Simulation summary

Compound, Space group, experimental value, Theory, Bulk modulus [GPa]
scheelite-type YVO4, -, "bulk modulus = 138 GPa (powder, high-pressure XRD)", r²SCAN, 155
Li3LuSb2, P-3m1, -, r²SCAN, 48
YTa3C4, P4/mmm, -, r²SCAN, 274
BaMgTaN3, Imm2, -, r²SCAN, 132